Simulation summary

Within LDA, Ni (space group Fm-3m) is found to have an elastic constant C12 of 208.7 GPa, an elastic constant C44 of 157.9 GPa and a largest spin moment on one atom of 0.639 μB. Measurements on it find a C12 of 147.3 GPa (cubic, single crystal, 298 K), a C44 of 124.7 GPa (cubic, single crystal, 298 K) and an ordered moment of 0.6 μB (for Ni, reduced to saturation at 0 K). FeRu (space group Pm-3m) was studied in PW91, where its elastic constant C12 equals 194.2 GPa, its elastic constant C44 equals 149.8 GPa, its largest spin moment on one atom equals 2.399 μB, its Poisson's ratio (Hill average) equals 0.319, its longitudinal speed of sound in a polycrystal equals 5.855 km/s and its transverse speed of sound in a polycrystal equals 3.018 km/s. Fe (space group Fm-3m) was studied in AM05, where its elastic constant C12 equals 241.3 GPa and its elastic constant C44 equals 269.8 GPa. Within PBEsol, Fe3Zn (space group Pm-3m) is found to have an elastic constant C12 of 129.8 GPa, an elastic constant C44 of 131.7 GPa, a largest spin moment on one atom of 2.260 μB and a Poisson's ratio (Hill average) of 0.315.